{"compound": "La2Cu2Ga", "space_group": "Immm", "system": "(010) face", "method": "DFT (r2SCAN)", "WF [eV]": 3.54}
{"compound": "Y3Zr2N4", "space_group": "C2/m", "system": "(001) surface", "method": "DFT (r2SCAN)", "WF [eV]": 3.61}
{"compound": "A15 trivanadium silicide", "system": "(100) face", "method": "DFT (r2SCAN)", "WF [eV]": 3.76, "experiment": "V3Si (A15 (beta-tungsten structure), Pm-3n): work function 4.4 eV ((001) face, previous measurement quoted)"}
{"compound": "YSn2", "space_group": "Cmcm", "system": "(150) surface", "method": "DFT (PBEsol)", "WF [eV]": 3.98}
{"compound": "W3Re", "space_group": "Fm-3m", "system": "(211) face", "method": "DFT (PBEsol)", "WF [eV]": 4.52}
{"compound": "Ba3LaO4", "space_group": "R-3m", "system": "(01-12) face", "method": "DFT (r2SCAN)", "WF [eV]": 2.29}
{"compound": "Fe3Al2Si4", "space_group": "Cmcm", "system": "(023) surface, no spin", "method": "DFT (r2SCAN)", "WF [eV]": 4.48}
{"compound": "Mg2RhZn3", "space_group": "R-3m", "system": "(10-11) face", "method": "DFT (r2SCAN)", "WF [eV]": 3.63}
{"compound": "Fe2CoGa", "space_group": "F-43m", "system": "(110) face", "method": "DFT (r2SCAN)", "WF [eV]": 4.66}
{"compound": "BiAuTe", "space_group": "C2/m", "system": "(100) face", "method": "r²SCAN+rVV10", "WF [eV]": 4.18}
{"compound": "2H-tantalum diselenide", "space_group": "P6_3/mmc", "system": "(0001) face", "method": "vdW-DF3-opt2", "WF [eV]": 5.64, "experiment": "TaSe2 (P63/mmc): work function 5.5 eV (film, 4 layers, in-situ ultraviolet photoemission)"}
{"compound": "Hf2TcGa2", "space_group": "P4/mbm", "system": "(301) face", "method": "DFT (r2SCAN)", "WF [eV]": 4.16}
{"compound": "Hf6CN2", "space_group": "P-31m", "system": "(001) face", "method": "DFT (r2SCAN)", "WF [eV]": 4.72}
{"compound": "Sc3Si", "space_group": "P4_2/n", "system": "(130) face", "method": "DFT (r2SCAN)", "WF [eV]": 3.33}
{"compound": "Dy2Ta3Ge4", "space_group": "Pnma", "system": "(101) surface", "method": "DFT (r2SCAN)", "WF [eV]": 3.58}
{"compound": "Sc3AsTe2", "space_group": "R-3m", "system": "(01-15) face", "method": "r²SCAN+rVV10", "WF [eV]": 2.99}